First-principles data

formula  method  full-QHA orientation-averaged linear expansion coefficient αL at 300 K with the HSE06 hybrid functional [ppm/°C]  expt.
scandium aluminate perovskite  fully quasi-harmonic phonons in HSE06 (with r²SCAN's k-mesh correction)  7.5  linear thermal expansion coefficient 9 10⁻⁶/K (283 to 1373 K, high-temperature X-ray powder diffraction)
chalcopyrite lithium gallium telluride  fully quasi-harmonic phonons in HSE06 (with r²SCAN's k-mesh correction)  12.9  linear thermal expansion coefficient 9.8 10⁻⁶/K (chalcopyrite, 303 to 563 K, variable-temperature powder XRD)